PBEsol predicts that CdS in P4₂/mnm (-3.6% axial strain along [110] at fixed cross-section) has a calculated direct gap Eg,dir of 1.199 eV. Experimentally, unstrained CdS (wurtzite, P63mc) has a band gap of 2.42 eV (at Γ).
PBEsol predicts that GaAl₃N₄ in R-3m has a calculated direct gap Eg,dir of 3.741 eV. Experiment gives Al0.75Ga0.25N (alloy, wurtzite, P63mc) a band gap of 5.25 eV (film, 300 K, deep-UV photoluminescence).
HSEsol predicts that Mg₃ZnSeTe₃ in Cm has a calculated direct gap Eg,dir of 2.435 eV.
GW (G0W0 from PBEsol) predicts that TlCdRhCl6 in P312 (-1% biaxial strain in the (10-10) plane) has a calculated direct gap Eg,dir of 3.326 eV.
M08-SO predicts that Na₃PO₄ in I-42m has a calculated direct gap Eg,dir of 8.359 eV.
HSE06 predicts that RbCa₂Cl₅ in Immm (shear strain of +2.4% between the [010] and [100] directions) has a calculated direct gap Eg,dir of 6.146 eV, a strain energy Es of 0.346 meV/atom and a tangential stress of 0.166 GPa.
HISS gives Ga₄Al₃N₇ in R3m (at the lattice parameters of Sc₄Al₃N₇) a calculated direct gap Eg,dir of 3.308 eV.
TASK predicts that CdZnGeSe₄ in I-4 has a calculated direct gap Eg,dir of 2.014 eV.
PBEsol gives α-RbN3 in I4/mcm a calculated direct gap Eg,dir of 4.216 eV.
DD-r2SCANH gives CsRb₂InBr₄ in P2/m (+3.6% [010] uniaxial strain) a calculated direct gap Eg,dir of 5.483 eV.
PBEsol gives KSc₂F₇ in Cmmm a calculated direct gap Eg,dir of 5.936 eV.
DSH gives MgTe in F-43m ((001)-plane biaxial strain: +1.6%) a calculated direct gap Eg,dir of 3.615 eV. As measured, unstrained MgTe (F-43m) has a band gap of 3.5 eV (quoted in the Experimental column of Table 1).